GGA-PBEsol predicts that Al4P2AsSb (space group Pm) has a mean atomic volume of 23.1 Å^3/atom.

GGA-PBE gives a neutral germanium-on-carbon antisite defect (Ge_{C}) in rhombohedral Ge3C (space group No. 160) (28-atom cell) an average outward movement of the atoms coordinating the defect site of 0.322 Å and a largest displacement magnitude among host-lattice atoms of 0.374 Å.

AM05 gives trigonal ordered Hf0.25Zr0.75Mn2 (space group No. 156) (remark: doubtful: it includes the strain energy of another functional's geometry) an E_f of -0.25 eV per atom.

As measured, AgBr (Fm-3m) has an ionisation energy of 6 eV (photoemission threshold). GGA-PBEsol predicts that wurtzite AgBr(11-20) (4.4 Å film) has an E_vac − E_VBM of 5.87 eV.

PBE+D3(BJ) gives a 2D sheet of trigonal ordered In0.5Ga0.5S (space group No. 156) (2 layers) a calculated energy gap of 1.47 eV.

GGA-PBEsol gives a neutral missing tellurium atom (v_{Te}) in cubic InTe (space group No. 225) (32-atom cell, In-rich) a formation energy of 0.90 eV.

GGA-PBEsol gives a (010)-oriented slab of AuCuSn2 (about 11 Å thick ({0001} on the underlying hexagonal axes)) a work function Φ of 4.50 eV.

PET-MAD-S 1.6 (machine-learned potential) predicts that monoclinic ordered Si0.75Ge0.25PBr (space group No. 5) (remark: doubtful: it includes the strain energy of another functional's geometry) has an E_f of -0.07 eV per atom.

AM05 gives orthorhombic Fe5PtNi4 (space group No. 47) (remark: doubtful: it includes the strain energy of another functional's geometry) an E_f of -0.04 eV per atom.

SevenNet-0 (machine-learned potential) predicts that Ti2AlGaO6 (space group R3) has a mean atomic volume of 10.2 Å^3/atom.

GGA-PBEsol gives B20 FeSi(001) (8.8 Å film) (remark: doubtful) a work function Φ of 4.65 eV.

DFT-LDA gives a 2D sheet of monoclinic CuGaI4 (space group No. 12) (2 layers) a cleaving energy of 0.14 J m-2.

PET-OMat-S (machine-learned potential) gives neutral hydrogen in an interstitial position (H_{i}) in monoclinic InCu7O4 (space group No. 10) (24-atom cell, from the pure elements) a formation energy of 0.42 eV.

In experiments on FeN (F-43m), the volume is 9.99 Å³/atom (diffraction). PET-OMat-S (machine-learned potential) predicts that gamma''-FeN has a mean atomic volume of 9.4 Å^3/atom.

GGA-PBEsol predicts that monoclinic Ga6P3Sb2As(100) (space group No. 5) (18.4 Å film) has an EA of 4.18 eV.

GGA-PBE predicts that orthorhombic CdHgZnTe3(010) (space group No. 44) (4.6 Å film) has an average nearest-neighbor distance of 2.705 Å, a slab thickness d between the centres of the outermost atoms of 2.816 Å and a shortest nearest-neighbor distance of 2.597 Å.